Task: estimate the DFT (PBEsol) result for a neutral P vacancy (5-fold site) in WP2 (Cmc21) (36-atom cell).
Answer: average DOS within approximately ±0.4 eV of the Fermi level 0.326 states/eV per atom

Q: What does DFT (PBE) give for a neutral Mg vacancy defect in rutile MgF$_2$ (under +1.5% of biaxial strain in the (001) plane, 24-atom cell, Mg-rich)?
A: The defect formation energy is 12.61 eV.

Task: estimate the revPBE result for the Mg$_3$ZnO$_4$(11$\bar{2}$0) surface (P3m1, trigonal) (6.4 Å film).
Answer: ionization potential (IP) 4.97 eV

Task: estimate the HSE06 hybrid DFT result for the AlNO$_4$(100) surface (P2$_1$, monoclinic) (11.6 Å film).
Answer: ionization potential (IP) 8.69 eV

Q: What does DFT (PBE) give for a neutral S vacancy defect (next to 2 Nb and 1 W) in a sheet of NbWReS$_6$ (27-atom cell)?
A: The out-of-plane distance between the outermost atoms is 3.287 Å, the mean outward NN displacement Δr around the defect is -0.020 Å and the maximum host-atom displacement Δr$_{max}$ is 0.081 Å.

Q: What does DFT (PBEsol) give for the Mg$_5$ZnO$_6$(100) surface (C2/m, monoclinic) (12.7 Å film)?
A: The CBM depth below vacuum is 1.88 eV.

Task: estimate the DFT (PBEsol) result for a neutral Al vacancy defect in zinc-blende AlAs (F$\bar{4}$3m, cubic) (32-atom cell).
Answer: mean outward NN displacement Δr around the defect -0.173 Å and maximum host-atom displacement Δr$_{max}$ 0.173 Å

Q: What does DFT (PBEsol) give for the Lu$_2$Si$_3$N$_4$O$_3$(100) surface (P$\bar{4}$2$_1$m, tetragonal) (11.4 Å film) (remark: doubtful: it includes the strain energy of another functional's geometry)?
A: The γ$_{surf}$ is 2.53 J m-2.

Q: What does DFT-LDA give for the WC-type NbN(11$\bar{2}$0) surface (7.3 Å film)?
A: The average DOS within approximately ±0.2 eV of the Fermi level is 0.556 states/eV per atom.

When HgTe (F-43m) is measured, the volume is 33.70 Å³/atom (diffraction).
Task: estimate the SevenNet-l3i5 (machine-learned potential) result for zinc-blende HgTe.
Answer: average volume per atom 36.9 Å³ per atom

Task: estimate the DFT-LDA result for Ga-site Ge (site 5 of 6) in Ga$_3$As$_2$Bi (P1, triclinic) (1 in 12) (remark: doubtful: it includes the strain energy of another functional's geometry).
Answer: energy of substitution 0.74 eV

Q: What does DFT-LDA give for the ScBSe$_3$(100) surface (I$\bar{4}$m2, tetragonal) (3.6 Å film)?
A: The ionization potential (IP) is 5.30 eV.

Q: What does r2SCAN+D3(BJ) give for a neutral Se vacancy defect in HfSSe (P$\bar{3}$m1, trigonal) (24-atom cell) (remark: doubtful: the moment doesn't fit the electron count, so bands are partly filled on this k-mesh)?
A: The net spin magnetic moment per cell is 1.611 μB and the largest local magnetic moment (spin contribution) is 0.243 μB.

Task: estimate the DFT (PBEsol) result for YSc$_3$In$_2$P$_6$ (C2/m, monoclinic).
Answer: average DOS within approximately ±0.4 eV of the Fermi level 0.214 states/eV per atom

Q: What does DFT-LDA give for the (100) surface of PtZnAl4 (I422) (6.1 Å film) (remark: doubtful)?
A: The average DOS within approximately ±0.2 eV of the Fermi level is 0.551 states/eV per atom.

Q: What does DFT (PBE) give for the Ti$_2$CN(110) surface (P4/mmm, tetragonal) (8.6 Å film)?
A: The average DOS within approximately ±0.2 eV of the Fermi level is 0.255 states/eV per atom.